First-principles data

## ZrTiO₄ (zirconium titanate) [#119]
GGA-PBE results
remark: without LO-TO splitting
maximum zone-center phonon frequency (no LO-TO splitting): 635 cm^-1
measured: ZrTiO4 (zirconium titanate, Zr/Ti disordered, Pbcn): highest zone-centre phonon = 790 cm⁻¹ (powder, Raman spectroscopy)

## ε-iron monosilicide
PET-MAD-S 1.6 (machine-learned potential) results
remark: without LO-TO splitting
maximum zone-center phonon frequency (no LO-TO splitting): 468 cm^-1
measured: highest zone-centre phonon = 454 cm⁻¹ (cubic B20, single crystal, 4 K, far-infrared reflectivity)

## HfTaSi2 [Pmmn]
MACE-MPA-0 (machine-learned potential) results
remark: without LO-TO splitting
maximum zone-center phonon frequency (no LO-TO splitting): 383 cm^-1

## SiO2 [P6222]
GGA-PBE results
remark: without LO-TO splitting
maximum zone-center phonon frequency (no LO-TO splitting): 1163 cm^-1
measured: SiO2 (rutile (stishovite), P42/mnm): highest zone-centre phonon = 967 cm⁻¹ (Raman scattering)

## B1 lanthanum monosulfide
MACE-MPA-0 (machine-learned potential) results
remark: without LO-TO splitting
maximum zone-center phonon frequency (no LO-TO splitting): 226 cm^-1

## In₂GaScN₄ [#111]
GGA-PBEsol results
remark: without LO-TO splitting
maximum zone-center phonon frequency (no LO-TO splitting): 628 cm^-1

## TiSiO₄ (titanium orthosilicate) [#5]
MACE-MPA-0 (machine-learned potential) results
remark: without LO-TO splitting
maximum zone-center phonon frequency (no LO-TO splitting): 1092 cm^-1

## LuScBi₂O₆ [#156]
SevenNet-l3i5 (machine-learned potential) results
remark: without LO-TO splitting
maximum zone-center phonon frequency (no LO-TO splitting): 515 cm^-1

## CsCl-type iron monoaluminide, +1.6% equibiaxial strain in (001), other strain components zero
GGA-PBE results
remark: without LO-TO splitting
maximum zone-center phonon frequency (no LO-TO splitting): 329 cm^-1

## 2H-CuScO₂ [#194], -1.2% (101̄0) biaxial strain
GGA-PBEsol results
remark: without LO-TO splitting
maximum zone-center phonon frequency (no LO-TO splitting): 766 cm^-1

## MoTa [#65], +1.5% (100) biaxial strain
EAM (force field) results
remark: without LO-TO splitting
maximum zone-center phonon frequency (no LO-TO splitting): 216 cm^-1

## antiperovskite InSc₃N
PET-OMat-S (machine-learned potential) results
remark: without LO-TO splitting
maximum zone-center phonon frequency (no LO-TO splitting): 466 cm^-1